Calculated properties

At the HSE06 hybrid DFT level, the (11-20) surface of Ta3MoGa2C2 in P3m1 (4.6 Å film) shows a calculated electronic band gap of 0.0 eV.
According to SevenNet-l3i5 (machine-learned potential), Au3Ag8 in C2/m has a ΔH_f of 0.0 eV per atom.
At the optB88-vdW level, a neutral native Si interstitial in Si7C5Ge2 in Imm2, #44 (28-atom host supercell) shows a density of electronic states g(E) within roughly 0.4 eV on either side of the Fermi level of 0.125 states/eV per atom.
At the HSE06 hybrid DFT level, Rh2MoO6 (001) in P4_2/mnm, #136 (13.5-Å-thick slab) shows an ionization potential (IP) of 4.3 eV.
According to vdW-DF-cx, TiVRuSn (110) in F-43m, #216 (11.1-Å-thick slab) has a calculated electronic band gap of 0.0 eV.
According to DFT (PBEsol), a neutral Bi-on-Au antisite defect in CaAuBi2 in P4/nmm, #129 (32-atom host supercell) has a density of electronic states g(E) within roughly 0.4 eV on either side of the Fermi level of 0.507 states/eV per atom.
According to HLE17, MgCdZnSe2S in C2 has a conduction-band effective mass of 0.21 m_0.
At the DFT (PBEsol) level, Hf4ZrSc3Al12 in P1, #1 shows a ΔH_f of -0.4 eV per atom.
According to PET-OMat-S (machine-learned potential), FeOs2RuAl8 in Pm, #6 has a Hill shear modulus of 81.75 GPa, a Young's modulus E in the Hill approximation of 209.5 GPa, a highest Γ-point phonon frequency of the simulation cell of 426.3 1/cm, a ΔH_mix relative to OsRuAl4 (Pmc21) and FeOsAl4 (Pmc21) of 2.155 meV/atom, a Voigt-Reuss-Hill Poisson ratio ν_VRH of 0.282 and a speed of sound (longitudinal, polycrystalline) of 5.998 km s⁻¹.
According to r2SCAN meta-GGA, Co2Ni5Pt3Cu6 in P1, #1 (remark: doubtful) has a cell volume per atom of 12 A^3/atom.
At the r2SCAN meta-GGA level, a neutral S-on-Cu antisite defect in Tl2Cu2ZrS4 in C2/m, #12 (27-atom host supercell) shows an average outward breathing displacement of the defect's nearest neighbours of 0.173 Å and a maximum change in position of a host atom of 1.022 Å.
According to r2SCAN meta-GGA, CuAg3V4O12 in Immm, #71 has a cell volume per atom of 10 A^3/atom.
According to SCAN+rVV10, CsPbCl2Br (100) in P4/mbm, #127 (7.7-Å-thick slab) has an ionization potential (IP) of 6.3 eV.
According to r2SCAN meta-GGA, SrZn2GeSi (100) in I4mm, #107 (6.5-Å-thick slab) has a γ_surf of 0.9 J/m2.
According to BEEF-vdW, a neutral Rh-on-Ir antisite in Ir2RhPt in P4/mmm (32-atom cell) has a density of electronic states g(E) within roughly 0.4 eV on either side of the Fermi level of 1.362 states/eV per atom.
At the PET-MAD-S 1.6 (machine-learned potential) level, a neutral Pd-on-Mo antisite defect in Hf2MoPd in Fm-3m, #225 (32 atoms per supercell, pure elements as reference) shows a formation energy of -1.6 eV.
According to GAM, Ca3ScNBiSb in C2/c, #15 has a density of electronic states g(E) within roughly 0.4 eV on either side of the Fermi level of 0.137 states/eV per atom and a ΔH_mix relative to Ca3ScNSb2 (Immm) and Ca3ScNBi2 (Immm) of 3.673 meV/atom.
According to r2SCAN meta-GGA, a neutral native Hf interstitial in HfTiMo2N2 in Pm, #6 (24 atoms per supercell, pure elements as reference) has a formation energy of 7.2 eV.
According to BEEF-vdW, CsTlCdTiO4 in I-4 (remark: doubtful: the cell and its end members may not have kept one structure) has a ΔH_mix relative to Cs2CdTiO4 (I-4) and Tl2CdTiO4 (I-4) of -0.738 meV/atom.
According to optB88-vdW, a neutral vacant Pd site in LuPd2Si2 in I4/mmm, #139 (25-atom host supercell) has a density of electronic states g(E) within roughly 0.4 eV on either side of the Fermi level of 0.467 states/eV per atom.
At the r2SCAN+SOC level, Hf4Ti2CN5 in P3m1 shows a density of electronic states g(E) within roughly 0.4 eV on either side of the Fermi level of 0.296 states/eV per atom.
At the SOGGA level, W4Ni3 (010) in Cm, #8 (4.0-Å-thick slab) (remark: doubtful: it includes the strain energy of another functional's geometry) shows a γ_surf of 3.1 J/m2.
According to MACE-MPA-0 (machine-learned potential), Li2RuSnO6 in Pnn2, #34 has a lowest optical phonon frequency at Γ (imaginary shown as negative) of 57.52 1/cm.
At the DFT (PBEsol) level, La2CoNiO6 (11-20) in R-3, #148 (10.9-Å-thick slab) shows a density of electronic states g(E) within roughly 0.2 eV on either side of the Fermi level of 0.583 states/eV per atom and a maximum local spin moment of 1.391 μB.
According to DFT-LDA, a neutral vacant Ca site in double perovskite CaHe2ZrF6 (40-atom host supercell) (remark: doubtful: the cell's symmetry or starting geometry may have kept it from a lower structure) has a maximum local spin moment of 0.219 μB.
At the r2SCAN+rVV10 level, a Co atom occupying an In lattice site in AgInSe2 in R-3m, #166 (on 1 of 7 sublattice sites) shows an energy of substitution of 1.3 eV.
According to HSE06 hybrid DFT, a Cl atom occupying a B lattice site in Hf2Ru6B in Fm-3m, #225 (on 1 of 4 sublattice sites) (remark: doubtful) has an energy of substitution of 1.9 eV.
At the HSE06 hybrid DFT level, a Ge atom occupying a Ga lattice site in Y3GaS6 in Cmc2_1, #36 (on 1 of 4 sublattice sites) shows a calculated largest E_g near the Fermi energy of 1.502 eV, a calculated gap between the highest occupied and lowest unoccupied levels of 0.720 eV, a total magnetization of the cell of 1 μB and a maximum local spin moment of 0.187 μB. Experimentally, undoped Y3GaS6 (Cmc21) has a band gap of 2.88 eV (powder, optical absorption edge).
At the HSE06 hybrid DFT level, the (100) surface of Cd3Hg2S3Se2 in C2 (18.8 Å film) shows a mean nearest-neighbour (NN) spacing of 2.503 Å, a geometric slab thickness excluding atomic radii of 18.55 Å and a closest atom–atom distance of 2.298 Å.
According to HSE06 hybrid DFT, SnSiC4N8 in P-43m, #215 has a median energy of optical transitions of 8.301 eV.
At the SCAN level, CdSnO3 (010) in P2_1/m, #11 (11.4-Å-thick slab) shows an ionization potential (IP) of 6.0 eV.
At the r2SCAN meta-GGA level, the (100) surface of WMo2O6 in P42/mnm (7.4 Å film) shows a mean nearest-neighbour (NN) spacing of 1.916 Å, a geometric slab thickness excluding atomic radii of 7.487 Å and a closest atom–atom distance of 1.833 Å.